Computed values

formula; space group; system; expt.; method; remark; result
Nb4V2C3; C2/m, #12; -; -; PBE; -; electronic DOS in a window of about ±0.2 eV centered on the Fermi energy 0.559 states/eV per atom
Sr2RuTaO6; P4/mmm, #123; -; -; r²SCAN; -; E_f -2.75 eV per atom
YNbO4; P2/c; -2% biaxial strain in the (010) plane; unstrained YNbO4 (C2/c): volume 12.36 Å³/atom (diffraction); SevenNet-l3i5 (machine-learned potential); -; atomic volume 12.4 Å^3/atom
TiVMoSi6; P2; -; -; r²SCAN; -; atomic volume 13.3 Å^3/atom
WTiO4; Pmmm; -; -; SCAN; -; electronic DOS in a window of about ±0.4 eV centered on the Fermi energy 0.446 states/eV per atom
Mo2AlB2; Cmmm, #65; lattice fixed to that of Mn2AlB2; -; SCAN; -; computed E_gap 0.00 eV
BiSbSeTe2; R3m, #160; -; -; optB88-vdW; -; atomic volume 33.7 Å^3/atom
Cd2AsBr; R3m, #160; lattice fixed to that of Cd2AsI; -; PBE+D3(BJ); -; computed E_gap 0.00 eV
MnFeCo2Ni4; Pmm2, #25; uniaxial [001] strain of +1%, laterally clamped; -; PBEsol; -; "average nearest-neighbour interatomic distance 2.457 angstrom; distance from cobalt to the closest atom in its first coordination shell 2.454 angstrom; maximum distance from Co to its first-shell neighbors 2.498 angstrom"
CdPbTe2; P3m1, #156; -; -; PET-OMAD-S (machine-learned potential); without LO-TO splitting; highest optical phonon frequency at Γ 143 cm^-1
ordered Ga0.5Al0.5As0.5Sb0.5; P3m1, #156; uniaxially strained by +2.4% along [1-100]; -; PET-MAD-S 1.6 (machine-learned potential); -; atomic volume 26.5 Å^3/atom
NbReCo2P2; Pmn21, #31; -; -; PBE; doubtful: the average over energy may be far from the value at the Fermi level itself, and can even change the other way; electronic DOS in a window of about ±0.4 eV centered on the Fermi energy 0.704 states/eV per atom